Crystal  Symmetry  System  Functional  Remark  Result  experimental value
cubic CrPdFe4  F-43m, No. 216  -  AM05  doubtful: it includes the strain energy of another functional's geometry  energy of formation 0.4 eV per atom  -
monoclinic Cd5ZnTe2S2Se2  Cm, No. 8  -  r²SCAN  -  hole mass (harmonic mean over directions) 0.303 m_e; energy of mixing from Cd5ZnS4Se2 and Cd5ZnTe4Se2 in the Cm structure 24.56 meV/atom  -
trigonal YAgSeS  P3m1, No. 156  -0.5% biaxial strain in the (0001) plane  MS-B86bl  -  volume 25 Å³ per atom  -
Nb4AsP3  C2  -0.75% biaxial strain in the (001) plane  r²SCAN  -  theoretical band gap 0.0 eV  -
SrSnO3  Imma  +1.5% shear strain between [010] and [100]  PBEsol  -  energy relative to the unstrained cell 0.466 meV/atom; shear stress 0.764 GPa  -
monoclinic NaLiBF5  C2/c, No. 15  -  r²SCAN+D3(BJ)  -  mean electronic relative permittivity 1.770; long-wavelength refractive index (mean over directions) 1.330  -
tetragonal Lu2PtAg  P4/mmm, No. 123  -  PBEsol  -  bulk modulus 106 GPa  -
triclinic HfS2Br2  P-1, No. 2  -  rVV10  -  energy of formation -1.4 eV per atom  -
Cd5SeTe4  Imm2  -  SCAN+rVV10  -  theoretical smallest direct gap 0.840 eV  Cd5SeTe4 (alloy, F-43m): band gap = 1.43 eV (photoluminescence)
monoclinic HfWMo2Te8  C2, No. 5  -  SCAN  doubtful: it includes the strain energy of another functional's geometry  energy of mixing from WMoTe4 and HfMoTe4 in the Cmm2 structure 25.21 meV/atom  -
2H-YCuO2  P63/mmc  +0.5% biaxial strain in the (0001) plane  PBEsol  -  lowest optical phonon at the zone centre (negative if imaginary) 37.38 cm⁻¹; mean electronic relative permittivity 5.054; long-wavelength refractive index (mean over directions) 2.248; birefringence (extraordinary less ordinary index) -0.135  -
NbSiAs  P4/nmm  -2% biaxial strain in the (110) plane  SG4  -  theoretical band gap 0.0 eV  unstrained NbSiAs (PbFCl type, P4/nmm): band gap = 0 eV (a metal, no gap)